1. TbVO4 (terbium vanadate) (I4_1/amd, #141): HSE06 lattice constant a 7.161 Å, lattice constant c 6.276 Å [measured: a = 7.166, c = 6.317 Å (zircon, powder x-ray diffraction)]